DFT results

α-gallium oxide (R-3c) | mBJ | calculated minimum direct energy gap 5.086 eV [experiment: smallest direct gap = 5.32 eV (corundum)]
Zr3Si5C8 (P-4), (100)-plane biaxial strain: +1% | MS2 | orientationally averaged effective hole mass (harmonic average) 0.849 m_0 | E_strain 1.744 meV atom⁻¹ | avg. in-plane stress (+ = tension) 2.337 GPa
Al3GaSb4 (P-43m), +2% biaxial strain in the (001) plane, other dimensions held | mBJ | calculated minimum direct energy gap 1.143 eV
ordered Sc0.25In0.25Al0.5N (I-4), uniaxial [001] strain of -1.2% | hybrid DFT (HSE06) | calculated minimum direct energy gap 4.051 eV
hafnium silicate (HfSiO4) (P21/c), with the lattice vectors of GeSiO4 | DFT (PBEsol) | ⟨d_NN⟩ 1.756 Å | average distance from the Hf site to its 6 nearest neighbors 1.977 Å
Ti-Bi compound Ti3Bi (P63/mmc), (0001)-plane biaxial strain: +1% | PET-OMAD-S (machine-learned potential) | E_strain 1.992 meV atom⁻¹ | avg. in-plane stress (+ = tension) 1.694 GPa
Ti-Ir-Cu compound Ti2IrCu (P21/m) | DFT (LDA) | average distance from the Ir site to its 4 nearest neighbors 2.524 Å
hafnium tin sulfide HfSnS4 (Pmma) | DFT (PBE) | relative energy vs. I-4m2 ordering 1.713 meV atom⁻¹
rutile-type silica, +2.4% [001]/[100] shear strain | HSE06@PBE | calculated bandgap energy 7.1 eV [experiment: unstrained SiO2 (P42/mnm): optical gap = 8.75 eV (single crystal, 290 K, optical absorption threshold)]
copper indium tin oxide CuInSnO4 (Pmc21), at 2.5 GPa | DFT (PBEsol) | atomic volume 12 Å³ per atom
nickeline (NiAs) (P63/mmc) | DFT (PBEsol) | density of states N(E) averaged over approximately E_F ± 0.2 eV 0.560 states/eV per atom
beryllium chloride (BeCl2) (P-3m1) | GW (G₀W₀@PBE) | calculated bandgap energy 8.0 eV
ordered In0.5Al0.5N (Cm), (001)-plane biaxial strain: +0.8% | DFT (PBEsol) | length of lattice vector a 12.27 Å | cell parameter along the b axis 3.330 Å | lattice parameter c 7.871 Å | D_calc 5.445 g cm⁻³ | ⟨d_NN⟩ 1.963 Å | shortest Al–X distance (X in the first shell) 1.852 Å
Co-Pd-Ni compound Co5PdNi4 (P3m1), (0001)-plane biaxial strain: -2.25% | SevenNet-0 (machine-learned potential) | E_strain 14.45 meV atom⁻¹ | avg. in-plane stress (+ = tension) -9.101 GPa
Ni-Ag compound NiAg (R-3m), (11-20)-plane biaxial strain: +1% | DFT (PBEsol) (remark: doubtful: it includes the strain energy of another functional's geometry) | E_strain 10.20 meV atom⁻¹
CeBaNaSbO6 (F-43m), [111] axis strained by -1.5%, remaining dimensions unchanged | DFT (PBEsol) | calculated minimum direct energy gap 2.147 eV
sellaite (magnesium fluoride), [110] axis strained by +1.6%, remaining dimensions unchanged | DFT (r2SCAN) | m_e* 0.53 m_0
titanium chromium nitride TiCr3N4 (Pm-3m) | AM05 | density of states N(E) averaged over approximately E_F ± 0.2 eV 0.818 states/eV per atom | spin polarization near E_F 49.40 % | maximum local spin moment 2.248 μB
cadmium sulfide (CdS) (P63mc), at 1.5 GPa | DFT (PBE) | atomic volume 25 Å³ per atom [experiment: CdS (F-43m) at ambient pressure: volume = 24.81 Å³/atom (diffraction)]
chromium telluride Cr3Te4 (C2/m), ↑↓↑↓ spin stacking of (010) planes | DFT (PBEsol) | atomic volume 22 Å³ per atom
cubic CsO4Cl (F-43m), +1% uniaxial strain along [110] | DFT (PBE) (remark: without LO-TO splitting) | top zone-centre optical mode 1014 1/cm
TaAg (P4/nmm) | LAK | calculated bandgap energy 0.0 eV
magnesium orthogermanate (Mg2GeO4) (P-3m1), uniaxial [11-20] strain of -1.6% | DFT (r2SCAN) | orientationally averaged effective hole mass (harmonic average) 3.767 m_0 | E_strain 1.450 meV atom⁻¹ | uniaxial stress σ (positive in tension) -2.486 GPa
ordered Sc0.5In0.5N (P3m1), biaxially strained by +3.6% in the (0001) plane, cell otherwise fixed | DFT (LDA) | calculated minimum direct energy gap 1.341 eV
rutile titanium dioxide, (110)-plane biaxial strain: -1.5% | GFN1-xTB (tight binding) | E_strain 5.003 meV atom⁻¹ | avg. in-plane stress (+ = tension) -5.971 GPa
scandium ruthenium iron oxide Sc2RuFeO6 (R3) | PET-OMat-S (machine-learned potential) (remark: without LO-TO splitting) | top zone-centre optical mode 563 1/cm
Te3O4 (Pmmm) | PBEsol+D3(BJ) (remark: doubtful: the gap is so narrow that the bands may be crossed or inverted) | calculated bandgap energy 0.0 eV
cubic hafnium(IV) nitride, biaxially strained by +2% in the (111) plane, cell otherwise fixed | DFT (PBE) | ⟨d_NN⟩ 2.188 Å | shortest N–X distance (X in the first shell) 2.185 Å | longest N–X distance (X = first-shell neighbor) 2.703 Å
Al4VNbSc2Sb4 (C222), (010)-plane biaxial strain: -1.6% | MACE-MPA-0 (machine-learned potential) | E_strain 5.769 meV atom⁻¹ | avg. in-plane stress (+ = tension) -3.055 GPa
MoTiC2 (R-3m) | DFT (PBE) | atomic volume 10 Å³ per atom
scandium yttrium nitride Sc4YN5 (R-3m) | DFT (r2SCAN) | atomic volume 12 Å³ per atom
SrLi4Se2Br2 (P4/mmm), uniaxial [110] strain of -1.5% | DFT (PBE) | orientationally averaged effective hole mass (harmonic average) 0.864 m_0 | E_strain 0.800 meV atom⁻¹ | uniaxial stress σ (positive in tension) -0.620 GPa